Zn2Cr3AlSe8 in R-3m by MACE-MPA-0 (machine-learned potential) => C$_{44}$ 25.42 GPa, frequency of the highest optical mode at Γ in the computed cell 309.7 cm-1, Poisson's ratio from the Hill-averaged bulk and shear moduli 0.317, longitudinal acoustic velocity (polycrystalline average) 4.516 km/s, v$_{t}$ (polycrystal) 2.336 km/s, Debye temperature from elastic wave velocities 280.7 K
SrAg6As2 in P4/mmm, neutral As vacancy, 36-atom cell by HSE06 => DOS within ~0.4 eV of E$_{F}$ 0.235 states/eV per atom
KRhSe$_{2}$ in P$\bar{3}$m1, trigonal, (11$\bar{2}$0) face, 9.6 Å film by HSE06 => computed energy gap 0.96 eV
Ag$_{5}$PO$_{4}$Se in P4/nmm, tetragonal, point defect $\mathrm{Sb_{P}}$, 1 in 4 by r2SCAN => energy of substitution 5.09 eV
Ca$_{2}$Rh in Fm$\bar{3}$m, cubic, (111) face, 15.7 Å film by HSE06 => DOS within ~0.2 eV of E$_{F}$ 0.658 states/eV per atom
RuCoNi in C2/m, monoclinic, (100) face, 20.9 Å film by r2SCAN => DOS within ~0.2 eV of E$_{F}$ 1.155 states/eV per atom, degree of spin polarisation around E$_{F}$ -8.48 %, maximum spin magnetic moment on a single atom 2.052 Bohr magnetons
HgTeCl in P-1, sheet, 3 layers by rVV10 => electron band mass 0.15 m₀
L12-ordered Fe$_{3}$Pt, (311) face, 6.6 Å film by r2SCAN => surface energy per unit area 2.29 J m⁻²
Mg$_{2}$PbS$_{3}$ in P$\bar{3}$m1, trigonal, (11$\bar{2}$0) face, 5.7 Å film by r2SCAN => ionisation energy 4.60 eV
Ca$_{5}$ZnO$_{6}$ in C2/m, monoclinic, point defect $\mathrm{In_{Ca}}$ (site 3 of 3), 1 in 20 by MACE-MPA-0 (machine-learned potential) => energy of substitution 3.18 eV
beta-ZnP$_{2}$ in P2$_{1}$/c, monoclinic, point defect $\mathrm{Bi_{P}}$ (site 1 of 4), 1 in 32 by r2SCAN => computed widest band gap in the vicinity of the Fermi level 0.609 eV, computed highest occupied to lowest unoccupied eigenvalue gap 0.609 eV; vs measured: undoped ZnP2 (beta, monoclinic, P21/c): band gap 1.6 eV (exciton optical spectroscopy)
Hf$_{2}$PdAu$_{3}$ in P4mm, tetragonal by PBEsol => mean atomic volume 17.5 Å³ per atom
CoPtSe$_{4}$ in C2/m, monoclinic by PBEsol+DMFT => largest paramagnetic-state d-shell local moment at long times 0.080 Bohr magnetons, largest unscreened (instantaneous) d-shell local moment 1.343 Bohr magnetons, effective mass enhancement 1.117
ordered InP$_{0.5}$As$_{0.5}$ in Pmn2$_{1}$, orthorhombic, point defect $\mathrm{Ge_{In}}$ (next to 4 As), 1 in 16 by PET-OMat-S (machine-learned potential) => energy of substitution 0.62 eV
ZrTiPd in P4/mmm, tetragonal, (101) face, 12.2 Å film by LDA => DOS within ~0.2 eV of E$_{F}$ 1.019 states/eV per atom
Ba3Ga2 in C2/c, (110) surface, 6.1 Å film by HSE06 => work function 2.17 eV